Q: What does HSEsol give for a ZnHg2S2Se(11-20) slab (#156) (8.3 Å slab)?
A: The calculated lowest direct bandgap is 1.726 eV.

Q: What does DFT (PBE) give for a cubic lithium antimonide(110) slab (6.9 Å slab)?
A: The calculated lowest direct bandgap is 0.630 eV.
Measurements on Li3Sb (Fm-3m) find a smallest direct gap of 3.1 eV (film, optical).

Task: estimate the HSE06@PBE result for an ordered Cd0.5Zn0.5Se(010) slab (#26) (14.4 Å slab).
Answer: calculated lowest direct bandgap 2.086 eV
In the lab, bulk Cd0.5Zn0.5Se (alloy, F-43m) shows a band gap of 2.1 eV (experimental value quoted from Adachi's 2009 compilation).

Q: What does PBE0@PBE give for a free-standing 2D crystal of ordered Bi2S1.5Se1.5 (#12) (1-layer)?
A: The calculated lowest direct bandgap is 2.477 eV.

Q: What does DFT (PBE) give for an ordered CdBeS1.5Te0.5(11-20) slab (#156) (3.9 Å slab)?
A: The calculated lowest direct bandgap is 2.743 eV.

Q: What does r²SCAN+rVV10 give for a free-standing 2D crystal of ordered In0.5Ga0.5S (#160) (1-layer)?
A: The calculated lowest direct bandgap is 2.541 eV.

Q: What does DFT-LDA give for MoW2S3Se3 (#8)?
A: The calculated lowest direct bandgap is 1.255 eV.

Q: What does HSE06@PBE give for a GaIn2P2As(100) slab (#44) (8.3 Å slab)?
A: The calculated lowest direct bandgap is 1.853 eV.

Task: estimate the DFT-LDA result for the (100) surface of InAlN2 (Pmn21) (9.9 Å film).
Answer: calculated lowest direct bandgap 1.341 eV
Measurements on Al0.5In0.5N (alloy, wurtzite, P63mc) find an optical gap of 2.56 eV (film, sputtered on sapphire, degenerate n-type 10^20-10^21 cm-3, Burstein-Moss shifted).

Task: estimate the HSE06@PBE result for a thortveitite-type indium disilicate(110) slab (15.7 Å slab).
Answer: calculated lowest direct bandgap 4.139 eV

Q: What does HSE06@PBE give for ferroelectric orthorhombic hafnium oxide?
A: The calculated lowest direct bandgap is 6.521 eV.
In the lab, HfO2 (phase not stated) shows a smallest direct gap of 5.9 eV.

Q: What does DFT (PBE) give for a ScYN2(100) slab (#129) (8.4 Å slab) (remark: doubtful: the gap is so narrow that the bands may be crossed or inverted)?
A: The calculated lowest direct bandgap is 0.017 eV.

Task: estimate the HSE06@PBE result for the (100) surface of HfSnO4 (Cmmm) (13.7 Å film).
Answer: calculated lowest direct bandgap 3.086 eV

Q: What does optB88-vdW give for a magnesium phosphide(0001) slab (#164) (13.0 Å slab)?
A: The calculated lowest direct bandgap is 1.999 eV.
In experiments on bulk Mg3P2 (Ia-3), the band gap is 1.6 eV (approximate value).

Q: What does WC give for TlSbTe2 (R-3m) (remark: doubtful: the gap is so narrow that the bands may be crossed or inverted)?
A: The calculated lowest direct bandgap is 0.107 eV.

Q: What does HSEsol give for a free-standing 2D crystal of BiSnSbTe4 (#160) (1-layer)?
A: The calculated lowest direct bandgap is 1.069 eV.